According to SG4, the tetragonal Pd5ZrSc4 (101) surface (P4/mmm) (slab thickness = 9.5 Å) has a DOS within ~0.2 eV of EF of 0.807 states/eV per atom.
According to vdW-DF, the tetragonal Sn2In4Au3 (100) surface (I-4m2) (slab thickness = 7.0 Å) (remark: doubtful) has a DOS within ~0.2 eV of EF of 0.502 states/eV per atom.
At the BLYP level, the Ge(Ga) defect in tetragonal GaAgPt2 (P4/mmm) (1-in-8 replacement) (remark: doubtful: it includes the strain energy of another functional's geometry) shows an energy of substitution of 1.2 eV.
According to HSE06, the neutral V(N) defect (2-fold site) in orthorhombic SrN6 (Fddd) (supercell of 56 atoms) has a mean radial displacement of the defect's first coordination shell (positive outward) of -0.587 Å and a maximum change in position of a host atom of 0.595 Å.
At the LDA level, the rhombohedral Ni2Co4Fe (11-20) surface (R3m) (slab thickness = 6.1 Å) shows a workfunction of 4.3 eV.
At the LDA level, the B(C) defect in hexagonal CaC6 (P63/mmc) (with 2.08% boron) shows a DOS within ~0.4 eV of EF of 0.200 states/eV per atom.
At the PBEsol+DMFT level, L21 GaPd2Sc shows a largest local d moment surviving at long times in the paramagnet of 0.016 μB, a maximum equal-time d-shell moment of 0.749 μB and a quasiparticle mass enhancement of 1.012.
According to HSE06, the Zn(Al) defect in trigonal Al2TiSr3O9 (P-3m1) (1-in-6 replacement) has a DOS within ~0.4 eV of EF of 0.496 states/eV per atom.
According to HSE12s, tetragonal Rh2MnTi3 (P4/mmm) has a DOS within ~0.4 eV of EF of 0.523 states/eV per atom.
According to r²SCAN, the tetragonal RhNb8 (110) surface (I4/mmm) (slab thickness = 20.5 Å) has a surface energy γ of 2.5 J/m^2.
At the r2SCAN+rVV10 level, orthorhombic PdS2 (Pbca) shows a lattice parameter along the a axis of 5.479 Å, a lattice parameter b of 5.560 Å, a cell parameter along the c axis of 7.511 Å, a crystallographic density Dx of 4.952 g cm⁻³, an average nearest-neighbor distance of 2.164 Å and a mean spacing of neighbouring layers of 3.756 Å. When it is measured, a = 5.46, b = 5.541, c = 7.531 Å (powder, on the paper's own axes) and the density is 4.71 g/cm³ (orthorhombic).
At the r2SCAN+rVV10 level, triclinic Cd4P7Te (P1) (distant dopant pair) shows a calculated width of the largest electronic gap close to EF of 0.392 eV and a calculated E_LUMO − E_HOMO of 0.392 eV.
At the r²SCAN level, the Sn(Al) defect in trigonal Al3CuY3Si2 (P31m) (1-in-9 replacement) shows an energy of substitution of 0.4 eV.
At the GGA-PBEsol level, monoclinic InCdZnNaS4 (Cm) shows a shear modulus (VRH average) of 12.16 GPa, an isotropic Young's modulus in the Voigt–Reuss–Hill (VRH) scheme of 33.50 GPa, a highest Gamma-point phonon wavenumber of the calculated cell of 331.6 cm⁻¹, an E_mix (ref. NaCd2InS4 and NaZn2InS4, both Cm) of 1.824 meV/atom, a ν (Hill average) of 0.378 and a vL (polycrystal) of 4.000 km/s.
According to B1WC, the neutral Sb(As) defect in trigonal Al6P3AsSb2 (P3m1) (supercell of 48 atoms) has a calculated width of the largest electronic gap close to EF of 0.966 eV and a calculated E_LUMO − E_HOMO of 0.966 eV.
At the GGA-PBEsol level, the Br(O) defect in delafossite AlAgO2 (R-3m) (1-in-14 replacement) shows an energy of substitution of 5.1 eV.
At the r²SCAN level, the Si(Al) defect (next to 2 P and 2 Sb) in tetragonal Al3P2Sb (I-4m2) (1-in-15 replacement) shows a lattice parameter along the a axis of 4.012 Å, a cell parameter along the c axis of 17.14 Å, an avg. dopant–NN distance (4 neighbors) of 2.436 Å and a change in cell volume per atom of -0.991 %.
At the r²SCAN level, PtAg3 (C2/m) shows a ΔHf of 0.0 eV per atom.
According to GGA-PBEsol, LaY3Ni14 (R3m) has a ΔHf of -0.4 eV per atom.
At the GGA-PBEsol level, the monoclinic NaSO2Br (010) surface (P21/m) (slab thickness = 8.2 Å) shows a calculated min. direct gap of 1.491 eV.
According to HSE03, a thin (10-10)-oriented layer of SnFe3 (~9 Å thick, outermost Sn replaced by Pb) has a DOS within ~0.2 eV of EF of 0.338 states/eV per atom, a spin polarisation of the electronic states near the Fermi level of -29.97 % and a maximum spin magnetic moment on a single atom of 3.039 μB.
According to r²SCAN, the trigonal AlRuSrO6 (11-20) surface (P312) (slab thickness = 10.0 Å) (remark: doubtful) has an E_vac − E_CBM of 6.1 eV.
At the r2SCAN+D3(BJ)-ATM level, Na substituting for Ca in LiCa3SbO6 (R-3c) (1 in 12) shows a net spin magnetic moment per cell of 1 μB and a maximum spin magnetic moment on a single atom of 0.079 μB.
According to PBEsol+SOC, a thin (111)-oriented layer of Pt (~9 Å thick, outermost Pt replaced by Co) has a net magnetic moment μ of 1.1 Bohr magnetons per atom.